{"compound": "Mg2Hg2STe3", "space_group": "R3m, no. 160", "method": "LDA", "calculated E_gap [eV]": 0.0}
{"compound": "Ag2PbS3", "space_group": "Cmc21, no. 36", "method": "PBEsol", "remark": "doubtful: the gap is so narrow that the bands may be crossed or inverted", "calculated E_gap [eV]": 0.0}
{"compound": "InGaAl3As5", "space_group": "R3m, no. 160", "system": "at the lattice parameters of InGaAl3P5", "method": "r2SCAN", "calculated E_gap [eV]": 1.1}
{"compound": "dihafnium silicide", "space_group": "I4/mcm, no. 140", "system": "-1.2% isotropic strain within the (001) plane", "method": "HSE06", "calculated E_gap [eV]": 0.0}
{"compound": "HgO", "space_group": "I4/m", "method": "HISS", "calculated E_gap [eV]": 2.6, "experimental value": "HgO (Pnma): band gap 2.19 eV (powder, photoconductivity)"}
{"compound": "TaNb3Co4Si4", "space_group": "P-43m, no. 215", "method": "HSE06", "calculated E_gap [eV]": 1.6}
{"compound": "tin monocarbide", "space_group": "P42/mnm, no. 136", "system": "-0.5% [001] uniaxial strain", "method": "r2SCANh", "calculated E_gap [eV]": 1.8}
{"compound": "theta-tantalum mononitride", "system": "+1.5% isotropic strain within the (10-10) plane", "method": "r2SCAN", "calculated E_gap [eV]": 0.0, "experimental value": "unstrained TaN (ε, hexagonal B35): band gap 0 eV (a metal, no gap)"}
{"compound": "half-Heusler ZrRuTe", "system": "+0.8% [111] uniaxial strain", "method": "HSE06", "calculated E_gap [eV]": 1.9}
{"compound": "wolframite-type magnesium molybdate", "method": "HSEsol", "calculated E_gap [eV]": 3.9, "experimental value": "MgMoO4 (C2/m): optical gap 4.97 eV (the energy at which the edge's Urbach tails converge, from 100 to 500 K, by optical absorption, on a single crystal)"}
{"compound": "ScZrSnN", "space_group": "P-6m2", "system": "on the lattice of ScTiSnN", "method": "HISS", "calculated E_gap [eV]": 0.0}
{"compound": "nickel monosilicide", "space_group": "Pmmn, no. 59", "system": "strained +4.5% in shear between [010] and [100]", "method": "SCAN", "calculated E_gap [eV]": 0.0, "experimental value": "unstrained NiSi (Pnma): band gap 0 eV (a metal, no gap)"}
{"compound": "cotunnite-type magnesium dihydride", "method": "r2SCAN", "calculated E_gap [eV]": 2.5}
{"compound": "magnesium orthogermanate", "space_group": "Fd-3m, no. 227", "system": "+3.6% uniaxial deformation along [001], cell otherwise fixed", "method": "HSE06", "calculated E_gap [eV]": 4.9, "experimental value": "Mg2GeO4 (spinel, Fd-3m): optical gap 5.1 eV (film, spectroscopic ellipsometry)"}
{"compound": "InAl2N3", "space_group": "P-3m1, no. 164", "method": "B3LYP", "calculated E_gap [eV]": 4.1}
{"compound": "HfTaAl2", "space_group": "Cmmm, no. 65", "system": "at the lattice parameters of TiTaAl2", "method": "HSE06", "calculated E_gap [eV]": 0.0}
{"compound": "V2Au", "space_group": "P-1, no. 2", "method": "PBEsol", "calculated E_gap [eV]": 0.0}
{"compound": "KCsMg2P2", "space_group": "P4mm, no. 99", "method": "HSE06", "calculated E_gap [eV]": 2.1}
{"compound": "KAlSe2", "space_group": "I4/mcm, no. 140", "method": "evGW@r2SCAN", "calculated E_gap [eV]": 5.0}
{"compound": "fluorite-type lanthanum dihydride", "space_group": "Fm-3m, no. 225", "system": "+2% isotropic strain within the (110) plane", "method": "PBEsol", "calculated E_gap [eV]": 0.0, "experimental value": "unstrained LaH2 (Fm-3m): band gap 0 eV (metallic, no gap)"}
{"compound": "Zr3SnO8", "space_group": "Cm, no. 8", "method": "r2SCAN", "calculated E_gap [eV]": 4.4}
{"compound": "YGaH6", "space_group": "R-3m, no. 166", "method": "r2SCAN", "calculated E_gap [eV]": 0.0}
{"compound": "HgZnSe2", "space_group": "I-42d, no. 122", "system": "under an applied pressure of 4.5 GPa", "method": "HISS", "calculated E_gap [eV]": 1.6}
{"compound": "Be3N2", "space_group": "P63/mmc", "system": "-1.2% biaxial strain in the (0001) plane", "method": "HSE06", "calculated E_gap [eV]": 4.6, "experimental value": "Be3N2 (Ia-3): band gap 3.8 eV (film, ellipsometry)"}
{"compound": "ZnPtH6", "space_group": "R-3, no. 148", "method": "HSE06", "calculated E_gap [eV]": 1.2}
{"compound": "Nb3WS8", "space_group": "C2/m", "method": "HISS", "calculated E_gap [eV]": 0.0}
{"compound": "Na2PdO2", "space_group": "R-3m, no. 166", "method": "LDA", "calculated E_gap [eV]": 0.0}
{"compound": "BaCd2Ge2", "space_group": "I4/mmm", "method": "HSE06", "calculated E_gap [eV]": 0.0}
{"compound": "half-Heusler ZrPdGe", "space_group": "F-43m", "method": "HSE06", "calculated E_gap [eV]": 0.9}
{"compound": "HfZrS4", "space_group": "C2/m, no. 12", "method": "HSE06+D3(BJ)", "calculated E_gap [eV]": 1.6}
{"compound": "Mg6CdZnS8", "space_group": "P4/mmm, no. 123", "method": "DD-r2SCANH", "calculated E_gap [eV]": 1.8}
{"compound": "SrSe3", "space_group": "Pc, no. 7", "method": "r2SCAN+D3(BJ)-ATM", "calculated E_gap [eV]": 0.8}